DFT results

With AMSET without the carriers' screening of phonons (r2SCAN's bands fitted to HSE06's, with spin-orbit coupling), we obtain for BaAu2SnS4 [I222] a POP share of the total hole scattering rate at 600 K (pure crystal) of 91 %, a p-type power factor anisotropy at 600 K (AMSET, best-axis peak over worst-axis value at the same doping) of 2.6, an AMSET best-axis power factor S²σ at optimal hole doping at 600 K of 4.4 μW/(cm K²), a σ (p = 10¹⁹ cm⁻³, 600 K, AMSET) of 14 S/cm and an AMSET carrier mobility at a p-type doping level of 10¹⁹ cm⁻³ and T = 600 K of 9 cm²/Vs.
Calculations on Li6Ni3In5GaO15 [C2/c] with r²SCAN yield a bulk modulus B0 of 136 GPa.
Calculations on Ba6IrPtBi [P312] with r2SCAN+rVV10 yield a bulk modulus B0 of 14 GPa.
With r²SCAN, we obtain for Lu3Sc2Ge3 [P63/mcm] an enthalpy of formation of -0.91 eV atom⁻¹.
Calculations on HgGaAlSiAs4 [I-4] with HSE06 yield a theoretical minimum vertical gap between the valence and conduction bands of 1.41 eV, a theoretical SOC-corrected band gap of 1.31 eV, a density of 5.55 g/cm3 and an energy above the lowest-energy combination of other phases of 14 meV atom⁻¹.
With r²SCAN, we obtain for the (101) surface of GeO2 (germania) [P2/m] (remark: may be polar) a γ_surf of 1.15 J/m^2.
Calculations on Cu2MgCr4S8 [R-3m] with r²SCAN (remark: the magnetic order is undecided) yield a site magnetic moment (max.) of 2.87 Bohr magnetons, a saturation magnetic polarisation Js of 0.55 T and a ferromagnetic stabilization energy relative to the lowest competing magnetic order of 2 meV per magnetic atom.
Calculations on PbSn3Se4 [P21/m] with AMSET without the carriers' screening of phonons (r2SCAN's bands fitted to HSE06's, with spin-orbit coupling) yield a μn at 900 K from AMSET of 15 cm²/Vs, an n-type PF_max at 900 K calculated with AMSET of 22.0 μW/(cm K²), a Seebeck coefficient calculated with AMSET at 900 K and an electron concentration of 10¹⁹ cm⁻³ of -445 uV/K, a ZT at optimal n-type doping (T = 900 K, assumed κL) of 1.01, a μe (AMSET, 900 K, second-best axis) of 14 cm²/Vs and a 1/τ_POP (electrons, pure crystal, 900 K) of 198.6 per ps.
As measured, MoSe2 (P63/mmc) has a band gap of 1.09 eV (2H). Calculations on 2H-MoSe2 [P63/mmc] with DD-RSH-CAM with spin-orbit coupling yield a theoretical energy gap of 1.37 eV.
Calculations on PtS2 [P-3m1] with r2SCAN with the gap of HSE06, with independent particles yield a n_max at 1550 nm of 4.62.
With r²SCAN, we obtain for La6O8(O2) [P-31m] an enthalpy of formation of -3.40 eV atom⁻¹.
With r²SCAN, we obtain for ordered Ga0.2Al0.8N [R3m] an enthalpy of formation of -1.43 eV atom⁻¹.
Calculations on fcc iridium [Fm-3m] with Ziman's formula (on r2SCAN's electron-phonon coupling, with PBEsol's spin-orbit correction) yield a phonon-limited TCR at 300 K (r2SCAN, including any SOC correction) of 0.361 % per K.
With r²SCAN, we obtain for CaMg2Se3 [P-3m1] a r2SCAN electronic dielectric constant of 5.59.
With r2SCAN+U, we obtain for Cs4KNiO4 [P21/c] (temperature: 300) (remark: without scattering by spins) a maximum directional κL at 300 K from the r2SCAN+U phonon Boltzmann transport equation of 0.54 W/m·K, a κl,avg (300 K, isotopically pure, BTE, r²SCAN+U) of 0.42 W/m·K, a BTE-calculated LTC along the a axis at 300 K using r2SCAN+U of 0.32 W/m·K, a r2SCAN+U phonon thermal conductivity in the b direction at 300 K from the Boltzmann transport equation of 0.42 W/m·K and a κph ∥ c (300 K, BTE, r2SCAN with Hubbard U) of 0.53 W/m·K.
With r²SCAN, we obtain for BiGaO3 [Pmc21] a high-frequency relative permittivity of 5.15, a lowest zone-center optical phonon frequency of 41 cm^-1, a maximum zone-center phonon frequency with LO-TO splitting of 718 cm^-1 and an average frequency ω_avg of the polar lattice vibrations of 76 cm^-1.